Calculations on La2GaSi3 (Pmm2) (with the lattice vectors of Sr2GaSi3) with r²SCAN yield a mean nearest-neighbor separation of 2.671 Å and a La-site bond length averaged over the 12 nearest neighbours of 3.352 Å.

With HSE, we obtain for Ti3SiC (Pm-3m) a ΔH_f of -0.65 eV atom⁻¹.

Calculations on KO3Cl phase II (R3m) with GGA-PBEsol yield an average volume per atom of 16.2 Å3/atom. Experiment gives KO3Cl (P21/m) a volume of 17.05 Å³/atom (diffraction).

Calculations on Ta2PdSb3 (P-4m2) with r2SCAN+SOC yield a density of electronic states g(E) within roughly 0.4 eV on either side of the Fermi level of 0.557 states/eV per atom.

With GGA-PBEsol, we obtain for CsAgZnTe2 (I-4m2) a m_h* (harmonic average over directions) of 0.339 m₀.

With DFT-LDA, we obtain for Rb5NaH6 (P-62m) an electron effective mass m* of 0.44 m₀.

With AM05+U, we obtain for Ba2IrZnO6 (Fm-3m) (under an applied pressure of 3 GPa) (remark: not the ground state) a density of electronic states g(E) within roughly 0.2 eV on either side of the Fermi level of 0.521 states/eV per atom, a spin polarization near the Fermi level of 18.00 % and a largest single-site spin moment (m_max) of 1.060 μ_B.

With r²SCAN, we obtain for Ga5Sb3Se3 (Pmm2) an average volume per atom of 28.1 Å3/atom.

With HSE, we obtain for La3CuSiSe7 (P63) an average volume per atom of 25.5 Å3/atom.

Calculations on In6P3NSb2 (P3m1) with GGA-PBEsol yield an average volume per atom of 26.4 Å3/atom.

Calculations on RbK3N4F2 (Cm) (at 10 GPa) with GGA-PBEsol (remark: without LO-TO splitting) yield a maximum zone-center phonon frequency (no LO-TO splitting) of 1938 cm-1.

With r²SCAN, we obtain for Y2HfN3 (I4/mmm) a room-temperature resistivity of 17.9 μΩ·cm.